First-principles data

vdW-DF3-opt1 predicts that an isolated sheet of Sn$_{4}$GeS$_{5}$Se$_{5}$ [Cm, monoclinic] (1 ML) (remark: doubtful) has an electron affinity of 5.8 eV.
r2SCAN+D3(BJ) predicts that W2MoS6 [Cm] has a mean spacing of the layers of 6.165 Å.
optB88-vdW gives Hf$_{4}$MoPd(110) [P4/mmm, tetragonal] (slab thickness = 9.4 Å) (remark: doubtful: it includes the strain energy of another functional's geometry) a surface energy of 1.9 J/m2.
PBEsol gives ordered ZnSe$_{0.5}$Te$_{0.5}$(110) [I$\bar{4}$2d, tetragonal] (slab thickness = 6.2 Å) a surface energy of 0.4 J/m2.
PBEsol predicts that GdPt$_{2}$Si$_{2}$ [P4/nmm, tetragonal] has a lattice constant a of 4.171 Å, a lattice constant c of 9.792 Å, a density of 11.77 g/cm³, a mean distance to the nearest neighbour of 2.562 Å and a shortest distance between two atoms of 2.378 Å. As measured, it has a = 4.183, c = 9.813 Å (diffraction).
r2SCAN+D3(BJ) predicts that ZrTi$_{3}$S$_{4}$Se$_{4}$ [Cm, monoclinic] has a mean distance from Zr to its 6 nearest neighbours of 2.590 Å and a mean distance from Ti to its 6 nearest neighbours of 2.497 Å.
vdW-DF3-opt2 gives a neutral Ti-on-Bi antisite in Ti4GeC2Bi [P-6m2] (32-atom cell, from the pure elements) (remark: doubtful) a formation energy of -0.3 eV.
DD-RSH-CAM gives CdZn$_{6}$S$_{7}$ [C2, monoclinic] a theoretical widest gap near the Fermi level of 3.753 eV and a theoretical gap between filled and empty levels of 3.753 eV.
HSE12s predicts that Hf$_{4}$CN$_{3}$(110) [P4/mmm, tetragonal] (slab thickness = 6.8 Å) (remark: doubtful) has a work function of 2.2 eV.
MACE-MPA-0 (machine-learned potential) predicts that Hf$_{2}$WIrO$_{8}$(010) [Cmm2, orthorhombic] (slab thickness = 10.2 Å) has a surface energy of 0.7 J/m2.
PBEsol gives ScZrTiAl(100) [P4/nmm, tetragonal] (slab thickness = 6.2 Å) a density of states within about 0.2 eV of the Fermi level of 1.541 states/eV per atom.
r2SCAN gives a neutral Mg vacancy in MgSc2Zn [P4mm] (32-atom cell, from the pure elements) a formation energy of 1.8 eV.
LDA predicts that Cs$_{2}$BaI$_{4}$(010) [C2/m, monoclinic] (slab thickness = 10.1 Å) has an ionization energy of 5.8 eV.
PBEsol gives V$_{2}$Pd$_{5}$Au [I4/mmm, tetragonal] (remark: not the ground state) a formation energy of -0.2 eV/atom.
r2SCAN+SOC gives W on the Zr site in Zr$_{2}$Ir$_{6}$B [P4/mmm, tetragonal] (sublattice concentration 1/8) a density of states within about 0.4 eV of the Fermi level of 0.394 states/eV per atom.
r2SCAN gives Sc on the Sr site in tetragonal SrCuO$_{2}$ (sublattice concentration 1/8) a lattice constant a of 3.904 Å, a lattice constant c of 3.356 Å, a mean distance from the doped site to its 8 nearest neighbours of 2.344 Å and a change in volume per atom of -2.802 %.